Simulation summary

Ag6CuF8 (C2/m) | r2SCAN | bandgap pressure coefficient αP: -22.1 meV/GPa | computed band gap volume deformation potential: 1.00 eV | computed volume deformation potential of the minimum direct band gap: 0.30 eV | d ln M/d ln V: -0.03 | bulk modulus: 45.3 GPa
Sr2BiGaO6 (I4/m) | r2SCAN | bandgap pressure coefficient αP: 44.0 meV/GPa | computed band gap volume deformation potential: -6.42 eV | computed volume deformation potential of the minimum direct band gap: -6.82 eV | bulk modulus: 146 GPa
CaFe2O4-type BaGd2O4 | r2SCAN | bandgap pressure coefficient αP: -4.5 meV/GPa | computed band gap volume deformation potential: 0.52 eV | computed volume deformation potential of the minimum direct band gap: 0.52 eV | d ln M/d ln V: 0.02 | bulk modulus: 115 GPa
K2CdPb (Cmcm) | r2SCAN | bandgap pressure coefficient αP: -51.2 meV/GPa | computed band gap volume deformation potential: 0.72 eV | computed volume deformation potential of the minimum direct band gap: 0.20 eV | bulk modulus: 14.0 GPa
AlVO4 (Pnc2) | r2SCAN | bandgap pressure coefficient αP: -3.0 meV/GPa | computed band gap volume deformation potential: 0.64 eV | computed volume deformation potential of the minimum direct band gap: -0.32 eV | bulk modulus: 213 GPa
Ag2CuCoO4 (P2/m) | r²SCAN+U | bandgap pressure coefficient αP: -3.5 meV/GPa | computed band gap volume deformation potential: 0.58 eV | computed volume deformation potential of the minimum direct band gap: -0.06 eV | d ln M/d ln V: 0.20 | bulk modulus: 165 GPa
Gd3BiO7 (Cmcm) | r2SCAN | bandgap pressure coefficient αP: 20.9 meV/GPa | computed band gap volume deformation potential: -3.19 eV | computed volume deformation potential of the minimum direct band gap: -3.24 eV | d ln M/d ln V: 0.02 | bulk modulus: 153 GPa
delta-Er2S3 (P21/m) | r2SCAN (remark: 4f levels left out) | bandgap pressure coefficient αP: -39.8 meV/GPa | computed band gap volume deformation potential: 2.99 eV | computed volume deformation potential of the minimum direct band gap: 2.99 eV | bulk modulus: 75.1 GPa
PbFeGe3O7(OH)2·H2O (P21/m) | r²SCAN+U | bandgap pressure coefficient αP: 12.6 meV/GPa | computed band gap volume deformation potential: -1.29 eV | computed volume deformation potential of the minimum direct band gap: -1.32 eV | d ln M/d ln V: 0.01 | bulk modulus: 102 GPa
GeSbF5 (P1) | r²SCAN+rVV10 | bandgap pressure coefficient αP: 15.6 meV/GPa | computed band gap volume deformation potential: -0.25 eV | computed volume deformation potential of the minimum direct band gap: -0.25 eV | bulk modulus: 16.3 GPa
C13H18N4S (P-1) | r²SCAN+rVV10 | bandgap pressure coefficient αP: -29.9 meV/GPa | computed band gap volume deformation potential: 0.31 eV | computed volume deformation potential of the minimum direct band gap: 0.27 eV | bulk modulus: 10.5 GPa
SrP4 (P2_1/c) | r²SCAN+rVV10 | bandgap pressure coefficient αP: -61.6 meV/GPa | computed band gap volume deformation potential: 2.90 eV | computed volume deformation potential of the minimum direct band gap: 1.92 eV | bulk modulus: 47.2 GPa
PbTiO3 (P2/c) | r2SCAN | bandgap pressure coefficient αP: -1.9 meV/GPa | computed band gap volume deformation potential: 0.09 eV | computed volume deformation potential of the minimum direct band gap: 0.53 eV | bulk modulus: 43.9 GPa; vs measured: PbTiO3 (tetragonal perovskite, P4mm): bulk modulus 85.7 GPa (X-ray diffraction)
C4H6B12Cs2I12N2 (C2/m) | r²SCAN+rVV10 | bandgap pressure coefficient αP: -3.1 meV/GPa | computed band gap volume deformation potential: 0.04 eV | computed volume deformation potential of the minimum direct band gap: 0.87 eV | bulk modulus: 14.1 GPa
OsSbSe (P2_1/c) | r2SCAN | bandgap pressure coefficient αP: 13.1 meV/GPa | computed band gap volume deformation potential: -1.91 eV | computed volume deformation potential of the minimum direct band gap: -2.23 eV | bulk modulus: 146 GPa
Sr3Ni2O5 (Immm) | r²SCAN+U | bandgap pressure coefficient αP: 0.9 meV/GPa | computed band gap volume deformation potential: -0.10 eV | computed volume deformation potential of the minimum direct band gap: -0.51 eV | bulk modulus: 120 GPa
Ca2RuP4 (P2_1/c) | r2SCAN | bandgap pressure coefficient αP: -24.5 meV/GPa | computed band gap volume deformation potential: 2.18 eV | computed volume deformation potential of the minimum direct band gap: 1.55 eV | bulk modulus: 88.9 GPa
SrCrO4 (P2_1/c) | r2SCAN | bandgap pressure coefficient αP: -0.6 meV/GPa | computed band gap volume deformation potential: 0.03 eV | computed volume deformation potential of the minimum direct band gap: -0.05 eV | bulk modulus: 60.7 GPa; vs measured: pressure slope of the gap 17 meV/GPa (give or take 5, of the indirect edge, by optical absorption, on a single crystal)
gehlenite Ca2Al2SiO7 | r2SCAN | bandgap pressure coefficient αP: 36.6 meV/GPa | computed band gap volume deformation potential: -4.08 eV | computed volume deformation potential of the minimum direct band gap: -4.11 eV | bulk modulus: 111 GPa; vs measured: Ca2Al2SiO7 (alloy, P-421m): bulk modulus 106.1 GPa (synchrotron X-ray diffraction)
CoSO4 (P3_121) | r²SCAN+U | bandgap pressure coefficient αP: 8.7 meV/GPa | computed band gap volume deformation potential: -0.24 eV | computed volume deformation potential of the minimum direct band gap: -0.41 eV | d ln M/d ln V: 0.02 | bulk modulus: 27.5 GPa
AgGaTeS (I2_12_12_1) | r²SCAN+rVV10 | bandgap pressure coefficient αP: 39.2 meV/GPa | computed band gap volume deformation potential: -2.09 eV | computed volume deformation potential of the minimum direct band gap: -3.48 eV | bulk modulus: 53.3 GPa
AgPbSeF (P4/nmm) | r2SCAN | bandgap pressure coefficient αP: 27.3 meV/GPa | computed band gap volume deformation potential: -1.70 eV | computed volume deformation potential of the minimum direct band gap: -2.25 eV | bulk modulus: 62.2 GPa
Nb3W(PO4)6 (R3) | r²SCAN+U | bandgap pressure coefficient αP: 18.0 meV/GPa | computed band gap volume deformation potential: -1.12 eV | computed volume deformation potential of the minimum direct band gap: -1.07 eV | d ln M/d ln V: 0.04 | bulk modulus: 62.2 GPa
SrPdO3 (P6_3mc) | r2SCAN | bandgap pressure coefficient αP: -14.1 meV/GPa | computed band gap volume deformation potential: 0.97 eV | computed volume deformation potential of the minimum direct band gap: -0.48 eV | bulk modulus: 69.2 GPa
AgHfF6 (Fm-3m) | r2SCAN | bandgap pressure coefficient αP: -19.9 meV/GPa | computed band gap volume deformation potential: 1.40 eV | computed volume deformation potential of the minimum direct band gap: 1.13 eV | d ln M/d ln V: 0.00 | bulk modulus: 70.7 GPa
Mg3Si9B36C (R3m) | r2SCAN | bandgap pressure coefficient αP: 2.9 meV/GPa | computed band gap volume deformation potential: -0.50 eV | computed volume deformation potential of the minimum direct band gap: -0.50 eV | bulk modulus: 168 GPa
double perovskite Sr2CaWO6 (P2_1/c) | r2SCAN | bandgap pressure coefficient αP: 12.8 meV/GPa | computed band gap volume deformation potential: -1.64 eV | computed volume deformation potential of the minimum direct band gap: -1.72 eV | bulk modulus: 128 GPa
ordered GeSe0.875S0.125 (P-1) | r²SCAN+rVV10 | bandgap pressure coefficient αP: -61.7 meV/GPa | computed band gap volume deformation potential: 1.59 eV | bulk modulus: 25.8 GPa
KZnBe3F9 (P-6c2) | r2SCAN | bandgap pressure coefficient αP: 17.4 meV/GPa | computed band gap volume deformation potential: -0.93 eV | computed volume deformation potential of the minimum direct band gap: -0.92 eV | bulk modulus: 53.3 GPa
MgHfWO6 (P42nm) | r2SCAN | bandgap pressure coefficient αP: 14.2 meV/GPa | computed band gap volume deformation potential: -2.62 eV | computed volume deformation potential of the minimum direct band gap: -2.99 eV | bulk modulus: 184 GPa
Sr5TaN5 (Pbcm) | r2SCAN | bandgap pressure coefficient αP: 10.8 meV/GPa | computed band gap volume deformation potential: -0.86 eV | computed volume deformation potential of the minimum direct band gap: -0.96 eV | bulk modulus: 79.7 GPa
BaCoTe2O8 (C2/m) | r²SCAN+U | bandgap pressure coefficient αP: -56.9 meV/GPa | computed band gap volume deformation potential: 1.80 eV | computed volume deformation potential of the minimum direct band gap: 1.71 eV | d ln M/d ln V: 0.02 | bulk modulus: 31.6 GPa